cubic Sc2HgIn intermetallic in Fm-3m, #225 was studied in r2SCAN+SOC, where its computed band gap equals 0.0 eV.

Within r2SCAN, hexagonal BaGaBO3F2 in P63/m, #176 is found to have a density of 5.080 g/cm³, a mean distance to the nearest neighbour of 1.765 Å, a lattice constant a of 4.894 Å, a lattice constant c of 9.576 Å and a mean distance from the Ga site to its 5 nearest neighbours of 1.896 Å. When it is measured, a = 4.907, c = 9.62 Å (single crystal, single-crystal X-ray diffraction).